When substitutional C on the N site (next to 4 Ti and 2 Zr) in MoN₂Ti₂Zr (P2/m) (1/8 substitution) is calculated with DFT-r2SCAN, the lattice constant a is 4.876 Å, the lattice constant b is 3.047 Å, the lattice constant c is 10.57 Å, the mean distance from the doped site to its 6 nearest neighbours is 2.142 Å and the change in volume per atom is 0.702 %. When substitutional Ba on the Sr site in Ir₄SrY (F4̄3m) (1/4 substitution) is calculated with DFT-r2SCAN, the lattice constant a is 7.635 Å, the mean distance from the doped site to its 16 nearest neighbours is 3.236 Å and the change in volume per atom is 0.867 %. We ran DFT-r2SCAN on BaRh2P2 (I4/mmm) and found that its lattice constant a is 3.938 Å and its lattice constant c is 12.79 Å. Experiment gives BaRh2P2 (I4/mmm) a = 3.939, c = 12.576 Å (ThCr2Si2-type tetragonal, ceramic, 300 K, powder XRD). When substitutional Al on the Pt site (next to 1 Au, 10 Pt and 1 Sn) in AuPt₄Sn (P2₁/m) (1/16 substitution) is calculated with DFT-r2SCAN, the lattice constant a is 4.827 Å, the lattice constant b is 5.831 Å, the lattice constant c is 6.973 Å, the mean distance from the doped site to its 12 nearest neighbours is 2.803 Å and the change in volume per atom is -0.158 %. When Hf₃Mo₂N₆Nb (R3) is calculated with DFT-r2SCAN, the lattice constant a is 5.160 Å and the lattice constant c is 17.32 Å. When substitutional Al on the Sn site (site 1 of 3) in AgBa₂Ir₃Sn₄ (C222) (1/12 substitution) is calculated with DFT-r2SCAN, the lattice constant a is 6.633 Å, the lattice constant b is 6.626 Å, the lattice constant c is 10.83 Å, the mean distance from the doped site to its 4 nearest neighbours is 2.600 Å and the change in volume per atom is -1.092 %. We ran DFT-HSE06 on Re substituting for Al (4-fold site) in θ-Al2O3 (C2/m) (4.17% Re) and found that its lattice constant a is 11.65 Å, its lattice constant b is 2.902 Å, its lattice constant c is 5.746 Å, its mean distance from the doped site to its 4 nearest neighbours is 2.003 Å and its change in volume per atom is 0.500 %. When substitutional I on the Te site (next to 3 As) in As₂Sn₂Te₅ (P3̄m1) (1/20 substitution) is calculated with r2SCAN+rVV10, the lattice constant a is 4.248 Å, the lattice constant c is 17.26 Å, the mean distance from the doped site to its 3 nearest neighbours is 3.143 Å and the change in volume per atom is 0.957 %. We ran DFT-PBEsol on a (10-10) film of La2PdAl6 (about 10 Å thick (on the ordered crystal's own axes)) and found that its lattice constant a is 5.741 Å, its lattice constant b is 6.046 Å, its mean distance to the nearest neighbour is 2.677 Å and its height between the outermost atoms is 8.803 Å. We ran DFT-PBEsol on FeTa2O6 (C2/m) and found that its lattice constant a is 9.771 Å, its lattice constant b is 3.763 Å and its lattice constant c is 6.547 Å. We ran DFT-r2SCAN on Se substituting for N in Hf3Zn3N (Fd-3m) (1 in 4) and found that its lattice constant a is 12.16 Å, its mean distance from the doped site to its 6 nearest neighbours is 2.507 Å and its change in volume per atom is 5.680 %. We ran DFT-r2SCAN on AlCNNb (P3m1) and found that its lattice constant a is 3.237 Å and its lattice constant c is 5.530 Å. When substitutional Mo on the Hf site in HfMn (Fd3̄m) (1/12 substitution) is calculated with DFT-PBEsol (remark: doubtful), the lattice constant a is 11.40 Å, the mean distance from the doped site to its 14 nearest neighbours is 2.944 Å and the change in volume per atom is -1.139 %. When substitutional Zr on the Hf site in Ga₅HfMn₂ (C2/m) (1/4 substitution) is calculated with DFT-r2SCAN, the lattice constant a is 5.570 Å, the lattice constant b is 5.569 Å, the lattice constant c is 8.351 Å, the mean distance from the doped site to its 12 nearest neighbours is 2.884 Å and the change in volume per atom is 0.310 %. When substitutional Ga on the Hg site in GeHgSe (P3m1) (25% Ga doping) is calculated with DFT-PBEsol, the lattice constant a is 3.840 Å, the lattice constant c is 5.302 Å, the mean distance from the doped site to its 6 nearest neighbours is 2.877 Å and the change in volume per atom is -3.353 %. When Ruddlesden-Popper O₄Sr₂Ti (I4/mmm) is calculated with DFT-HSE06, the lattice constant a is 3.882 Å, the lattice constant c is 12.54 Å, the density is 5.044 g/cm³, the mean distance to the nearest neighbour is 2.103 Å and the shortest distance between two atoms is 1.941 Å. Experiment gives it a = 3.88, c = 12.6 Å (K2NiF4 type, X-ray diffraction) and a density of 4.7 g/cm³. When AlCTa₂ MAX phase is calculated with DFT-PBEsol, the lattice constant a is 3.067 Å and the lattice constant c is 13.86 Å. In the lab, it shows a = 3.07, c = 13.8 Å (MAX phase). We ran DFT-r2SCAN on substitutional H on the O site in Ba₂O₆SnZr (I4/mmm) (1/18 substitution) and found that its lattice constant a is 5.922 Å, its lattice constant c is 8.404 Å, its mean distance from the doped site to its 2 nearest neighbours is 2.195 Å and its change in volume per atom is 1.943 %. We ran DFT-r2SCAN on substitutional W on the Nb site (next to 2 Hf, 10 Nb and 2 Ti) in ordered Hf₀.₅Ti₀.₅Nb₃ (Cmmm) (1/24 substitution) and found that its lattice constant a is 6.613 Å, its lattice constant b is 9.447 Å, its lattice constant c is 4.671 Å, its mean distance from the doped site to its 14 nearest neighbours is 3.041 Å and its change in volume per atom is -0.367 %. When CaPtSn (P31m) is calculated with DFT-r2SCAN, the lattice constant a is 7.388 Å and the lattice constant c is 4.204 Å. When substitutional C on the N site (next to 3 In and 3 Nb) in In₂N₄NbTa (P6̄m2) (6.25% C doping) is calculated with DFT-r2SCAN, the lattice constant a is 3.107 Å, the lattice constant c is 11.11 Å, the mean distance from the doped site to its 6 nearest neighbours is 2.248 Å and the change in volume per atom is 0.600 %. We ran DFT-r2SCAN on AsGaIn₄Sb₄ (R3m) and found that its lattice constant a is 4.515 Å and its lattice constant c is 55.38 Å. When substitutional Be on the Ga site in As₂BGa (I4̄2d) (1/16 substitution) is calculated with DFT-r2SCAN, the lattice constant a is 5.251 Å, the lattice constant c is 10.19 Å, the mean distance from the doped site to its 4 nearest neighbours is 2.274 Å and the change in volume per atom is -0.882 %. We ran r2SCAN+D3(BJ) on Ge substituting for C in AgNCO (P21/m) (12.5% Ge) and found that its lattice constant a is 3.311 Å, its lattice constant b is 6.056 Å, its lattice constant c is 5.773 Å, its mean distance from the doped site to its 2 nearest neighbours is 1.677 Å and its change in volume per atom is 1.691 %.